Crystal, Space group, Case, Method, Remark, Result, observed
cementite (Fe₃C), Pnma, -, DFT-PBE, -, cell length a 5.020 Å; lattice constant b 6.730 Å; lattice constant c 4.476 Å; mass per unit volume 7.887 g cm⁻³; mean NN distance 1.972 Å; smallest interatomic separation 1.956 Å, "a = 5.085, b = 6.736, c = 4.514 Å (4 K, diffraction, on the paper's own axes), density = 7.68 g/cm³ (cohenite, 300 K)"
SnGeSiN₄, Pm, "Al substitutional on Ge (site 1 of 2), 1 of 4 replaced", DFT-PBE, -, "cell length a 8.208 Å; lattice constant b 3.145 Å; lattice constant c 8.295 Å; ⟨dNN⟩ (dopant site, 4-fold coordination) 1.860 Å; volume change per atom 0.255 %", -
MoW2N3, R32, "Ta substituting for W, 25% Ta", DFT-r2SCAN, -, "cell length a 4.982 Å; lattice constant c 8.580 Å; ⟨dNN⟩ (dopant site, 6-fold coordination) 2.192 Å; volume change per atom 0.988 %", -
Ge₄Si₃C, P3m1, -, DFT-PBE, -, cell length a 3.798 Å; lattice constant c 12.60 Å; mass per unit volume 4.080 g cm⁻³; mean NN distance 2.268 Å; smallest interatomic separation 2.036 Å, -
RuAsP, Pmn2₁, -, DFT-PBEsol, -, cell length a 2.912 Å; lattice constant b 6.030 Å; lattice constant c 5.265 Å, -
C, R-3m, -, r2SCAN+rVV10, -, cell length a 2.457 Å; lattice constant c 20.57 Å; mass per unit volume 2.225 g cm⁻³; mean NN distance 1.419 Å; average spacing between adjacent layers 3.428 Å, "C (phase not stated): density = 3.5 g/cm³ (293 K, higher of two allotrope values)"
B20 NiSi, P2₁3, -, DFT-PBEsol, -, cell length a 4.468 Å, -
WNbTe₄, P6̄m2, "Bi substitutional on Te (next to 3 Nb), 1 of 16 replaced", rev-vdW-DF2, -, "cell length a 3.559 Å; lattice constant c 14.24 Å; ⟨dNN⟩ (dopant site, 3-fold coordination) 3.008 Å; volume change per atom 0.122 %", -
TiBi₂NiS₆, R3, "Ge substitutional on Bi (site 2 of 2), 1 of 8 replaced", DFT-PBEsol, not the ground state, "cell length a 6.510 Å; lattice constant c 16.40 Å; ⟨dNN⟩ (dopant site, 6-fold coordination) 2.578 Å; volume change per atom -1.403 %", -
ordered GaTe₀.₅Se₀.₅, R3m, "Cl substitutional on Se, (0001) biaxial strain ε∥ = -1.2% (ordered-cell indexing), 1 of 7 sublattice sites", rev-vdW-DF2, -, "cell length a 3.913 Å; lattice constant c 24.75 Å; ⟨dNN⟩ (dopant site, 3-fold coordination) 2.619 Å; volume change per atom -0.236 %", -
wurtzite InN, -, -, DFT-PBE, -, cell length a 3.583 Å; lattice constant c 5.791 Å; mass per unit volume 6.647 g cm⁻³; mean NN distance 2.184 Å; smallest interatomic separation 2.184 Å, "a = 3.54, c = 5.74 Å (wurtzite), density = 6.78 g/cm³ (wurtzite)"
Ti₂BC, P2₁/m, -, DFT-PBEsol, -, cell length a 4.469 Å; lattice constant b 3.050 Å; lattice constant c 6.172 Å; mass per unit volume 4.781 g cm⁻³; mean NN distance 2.004 Å; lattice parameter β (conventional cell) 101.8 deg, -